Simulation summary

Q: What does DFT (r2SCAN) give for Sr3In3Ga2 [Cmcm]?
A: The shear modulus is 28 GPa and the modulus of elasticity is 67 GPa.

Q: What does r2SCAN, from the optical spectrum give for tetragonal Al2WZn [I4/mmm] (wavelength: 633, thickness: 10)?
A: The conduction-electron plasma energy is 2.33 eV.

Q: What does the bands' velocities (r2SCAN, with PBEsol's spin-orbit correction) give for ScHf3 [P63/mmc]?
A: The Drude plasma energy at the r2SCAN level, with any correction for the spin-orbit interaction is 3.07 eV.

Task: estimate the DFT (r2SCAN) result for Zr7Ir3 [P63mc].
Answer: volume 21.2 Å³/atom

Q: What does DFT (r2SCAN) give for cubic Rh4SbZn3 [Im-3m]?
A: The mass per unit volume is 10.70 g/cm^3, the energy above the convex hull of competing phases is 11 meV atom⁻¹, the cohesive energy E_c is 4.09 eV atom⁻¹ and the density of states at the Fermi level is 0.23 per eV per atom.

Q: What does HSE06+D3 give for YVO2(SeO3)2 [Aem2]?
A: The formation enthalpy is -1.90 eV atom⁻¹.

Task: estimate the HSEsol result for tetragonal BeCd3Te4 [I-42m].
Answer: calculated bandgap energy 2.03 eV

Task: estimate the DFT (r2SCAN) result for CdZnSe2 [P-4m2].
Answer: calculated bandgap energy 1.30 eV
In experiments on CdZnSe2 (alloy, F-43m), the band gap is 2.1 eV (experimental value quoted from Adachi's 2009 compilation).

Task: estimate the r2SCAN+rVV10 result for cubic GeInPt [F-43m].
Answer: formation enthalpy -0.41 eV atom⁻¹

Task: estimate the r2SCAN+rVV10, with independent particles result for hexagonal FeS8Ta4 [P6_3/mmc].
Answer: optical constant k of the film at 365 nm 1.36 and optical constant n of the film at a wavelength of 365 nm 3.28

Task: estimate the DFT (r2SCAN) result for rhombohedral Ca2O8P2Sr [R-3m].
Answer: mass per unit volume 3.88 g/cm^3, energy above the convex hull of competing phases 21 meV atom⁻¹ and cohesive energy E_c 5.85 eV atom⁻¹

Q: What does r2SCAN, with independent particles give for Y6GaSi2 [P-62m]?
A: The optical constant k of the film at 193 nm is 1.97 and the optical constant n of the film at a wavelength of 193 nm is 1.50.

Task: estimate the DFT (r2SCAN) result for orthorhombic C3Nb2Zr [Immm].
Answer: ħω_p (r²SCAN) 6.11 eV, r2SCAN resistivity of a square wire of width 8 nm at 300 K 31.9 μΩ·cm, phonon contribution to the resistivity at 77 K (Ziman formula, r2SCAN meta-GGA) 2.79 μΩ·cm, Drude relaxation time at 300 K (r2SCAN) 5.3 fs, phonon-limited (1/ρ)(dρ/dT) at T = 300 K 0.424 % per K and maximum-to-minimum directional resistivity ratio from the r²SCAN functional 1.21

Q: What does hybrid DFT (HSE06) give for monoclinic OSc2Se2 [C2/m]?
A: The formation enthalpy is -2.50 eV atom⁻¹.

Task: estimate the DFT (r2SCAN) result for the (0001) facet of D019 Fe3Sn.
Answer: surface energy γ 1.50 J/m2

Task: estimate the r2SCAN+U result for tetragonal F10Ni3Rb4 [I4/mmm].
Answer: volume 14.7 Å³/atom